Calculated properties

Task: estimate the vdW-DF3-opt2 result for Pt3Se4TeS (Cm).
Answer: mean atomic volume 21 Å³ per atom

Q: What does MACE-MPA-0 (machine-learned potential) give for Pb2AlNbO6 (Fm-3m)?
A: The mean atomic volume is 13 Å³ per atom.

Q: What does r²SCAN+D3(BJ) give for monoclinic arsenic(III) telluride?
A: The mean atomic volume is 29 Å³ per atom.
In the lab, it shows a volume of 28.47 Å³/atom (diffraction).

Task: estimate the r²SCAN+rVV10 result for Ti3Co2Cu3 (P-62m).
Answer: mean atomic volume 13 Å³ per atom

Task: estimate the PET-MAD-S 1.6 (machine-learned potential) result for KAlSi (P-6m2).
Answer: mean atomic volume 28 Å³ per atom

Q: What does DFT-PBEsol give for CoPt2NiSi2 (R3m) (+1.5% biaxial strain parallel to (0001))?
A: The mean atomic volume is 14 Å³ per atom.

Q: What does DFT-PBEsol give for Ta2V2AlSn (C2/m)?
A: The mean atomic volume is 16 Å³ per atom.

Q: What does SevenNet-l3i5 (machine-learned potential) give for Cu3N (cuprous nitride) (Pm-3m)?
A: The mean atomic volume is 14 Å³ per atom.
When Cu3N (Pm-3m) is measured, the volume is 13.87 Å³/atom (diffraction).

Task: estimate the PET-OMat-S (machine-learned potential) result for BeCdGe2As4 (I-4) (+2% axial strain in the [001] direction).
Answer: mean atomic volume 23 Å³ per atom

Q: What does DFT (LDA) give for Hf2RuRh (Fm-3m)?
A: The mean atomic volume is 16 Å³ per atom.

Task: estimate the DFT (LDA) result for ordered Zn0.75Cd0.25As2 (P-3m1).
Answer: mean atomic volume 19 Å³ per atom

Q: What does DFT-HSE06 give for WRu2Ni (P4/mmm)?
A: The mean atomic volume is 13 Å³ per atom.

Task: estimate the PBEsol+D3(BJ) result for AgNO3 (silver(I) nitrate) (R3c).
Answer: mean atomic volume 12 Å³ per atom
When AgNO3 (Pbca) is measured, the volume is 12.97 Å³/atom (diffraction).

Task: estimate the DFT-PBEsol result for CsRb2Ir3S6 (Cm) (+1% biaxial strain parallel to (001)).
Answer: mean atomic volume 21 Å³ per atom

Task: estimate the DFT-r2SCAN result for ZrTiAg (I4mm).
Answer: mean atomic volume 19 Å³ per atom

Q: What does DFT-PBEsol give for Pb2O3 (dilead trioxide) (P2_1/c)?
A: The mean atomic volume is 15 Å³ per atom.
Measurements on Pb2O3 (P21/c) find a volume of 15.28 Å³/atom (diffraction).